Calculated properties

BaSrZr2O6 [Amm2] by PBEsol → lowest zone-center optical phonon frequency (negative if imaginary) -28.94 cm-1
Janus SnSSe [P3m1], +1.5% biaxial strain in the (0001) plane by GW (G0W0@LDA) → theoretical VBM–CBM gap 1.17 eV [lab value: SnSSe (alloy, P-3m1): band gap 1.59 eV (nanostructure, diffuse reflectance)]
zinc-blende GeC [F-43m], +2% biaxial strain in the (001) plane, other dimensions held by PBEsol (remark: without LO-TO splitting) → top zone-centre optical mode 633 cm-1
PbCdSeTe [P3m1] by LDA → electron effective mass 0.32 m_e
Ga2Al2SiO8 [C2/m] by MACE-MPA-0 (machine-learned potential) (remark: without LO-TO splitting) → top zone-centre optical mode 884 cm-1
CsCl-type IrGa [Pm-3m] by PBE (remark: doubtful: differences from other cells or methods may come from unequal k-meshes, smearings or other settings) → Voigt–Reuss–Hill shear modulus 52.20 GPa, VRH Young's modulus 145.0 GPa, elastic modulus C11 277.5 GPa, elastic modulus C12 188.0 GPa, elastic modulus C44 57.88 GPa, Poisson's ratio (Hill) 0.389
cubic perovskite CsCdF3 [Pm-3m], shear strain of +3.6% between the [001] and [110] directions by GW (G0W0@PBE) → theoretical min. direct gap 6.945 eV
NbMoS4 [P-6m2], +3% biaxial strain parallel to (0001) by LDA → lowest zone-center optical phonon frequency (negative if imaginary) 26.10 cm-1
ordered InTe0.5S0.5 [R-3m] by PET-OMAD-S (machine-learned potential) → V/N 25.4 Å³/atom
BaNaP6 [Cm], +3.38% shear strain between [001] and [010] by RPBE+D3 → density of electronic states g(E) within roughly 0.2 eV on either side of the Fermi level 0.195 states/eV per atom
RbKS3 [Cmc21], +3% uniaxial strain along [001], other dimensions held by GLLB-SC → theoretical min. direct gap 2.895 eV
ordered HfS1.5Se0.5, free-standing 2D crystal, uniaxial strain of +3% in the sheet plane, transverse to the shortest primitive vector by HSE06@PBE → valence band maximum below the vacuum level 6.51 eV